Computed values

Within HSE06@PBE, tetragonal As1 Na3 S4 in P-42_1c (pressurized to 3 GPa) is found to have a calculated smallest direct gap of 2.265 eV. trigonal Al1 Ga1 N2 in P3m1 (biaxial ε∥ = -0.8%, (11-20) plane) was studied in GW (G₀W₀@PBE), where its calculated smallest direct gap equals 3.968 eV. Within HSE06@PBE, hexagonal diamond Si in P63/mmc (-2.25% biaxial strain in the (0001) plane, other dimensions held) is found to have a calculated smallest direct gap of 2.051 eV. Experiment gives unstrained Si (Fd-3m) a smallest direct gap of 3.48 eV. wurtzite AlSb in P6_3mc (biaxial ε∥ = +1%, (11-20) plane) was studied in AM05, where its calculated smallest direct gap equals 0.966 eV. Experiment gives unstrained AlSb (F-43m) a smallest direct gap of 2.21 eV (298 K). Within revTPSS, a sheet of WMoO6 (+1% uniaxial strain along a shortest lattice vector) is found to have a calculated smallest direct gap of 2.218 eV. tetragonal O4 Ta1 Y1 in P-4m2 (pressurized to 4.5 GPa) was studied in LDA, where its calculated smallest direct gap equals 2.798 eV. As measured, O4 Ta1 Y1 (C2/c) at ambient pressure has an optical gap of 5.0 eV (single crystal, absorption edge from Tauc plots of polarized transmittance). trigonal Bi2 Mg2 Sr1 in P-3m1 (+2.4% [11-20] uniaxial strain, lateral dimensions fixed) was studied in PBE0@PBE, where its calculated smallest direct gap equals 1.568 eV. La2BiF2Cl in P4mm was studied in GW (G₀W₀@PBE), where its calculated smallest direct gap equals 0.442 eV. Within r²SCAN+rVV10, tetragonal Br2 Cs3 I3 Rb2 in I4/mmm (under uniaxial strain of +2.4% in the [001] direction) is found to have a calculated smallest direct gap of 4.151 eV. A sheet of Au2AlGaSe2Te2 was studied in HSE06+D3(BJ), where its calculated smallest direct gap equals 0.877 eV. Within HSE06@PBE, rhombohedral Al2 Ga1 In1 S6 in R3 is found to have a calculated smallest direct gap of 2.979 eV. Within optB88-vdW, tetragonal B1 Cl1 N2 Na4 in P4/mmm (with the lattice vectors of Ag4BN2Cl) is found to have a calculated smallest direct gap of 0.841 eV. Within HSEsol, sulvanite Cu3NbS4 (+2% [001] uniaxial strain, lateral dimensions fixed) is found to have a calculated smallest direct gap of 3.127 eV. tetragonal Hf1 O8 Sn3 in P-4m2 (pressurized to 16 GPa) was studied in HSE06@PBE, where its calculated smallest direct gap equals 3.343 eV. monoclinic Al1 Ga1 In1 O6 Sc1 in Cm (under uniaxial strain of -0.8% in the [010] direction) was studied in PBEsol, where its calculated smallest direct gap equals 2.955 eV. Cd2ZnTe3 in I-4m2 was studied in LDA+U, where its calculated smallest direct gap equals 0.840 eV.